formula; space group; system; functional; result; observed
Co9S8; I4/mmm; neutral Co-on-S antisite (4-fold site), 34-atom cell, S-rich; MACE-MPA-0 (machine-learned potential); ΔEf 4.54 eV; -
Ru2P; Fm-3m; (111) surface, 15.8 Å film; GGA-PBEsol; near-Fermi-level density of states (DOS, window half-width ≈ 0.2 eV) 1.234 states/eV per atom; -
PtTe; R-3m; neutral Te-on-Pt antisite, 28-atom cell, Te-rich; GGA-PBE; ΔEf 0.46 eV; -
rhombohedral LaTiO3; R-3c; -; GGA-PBEsol; atomic volume 12.0 Å³/atom; LaTiO3 (Pm-3m): volume 12.05 Å³/atom (diffraction)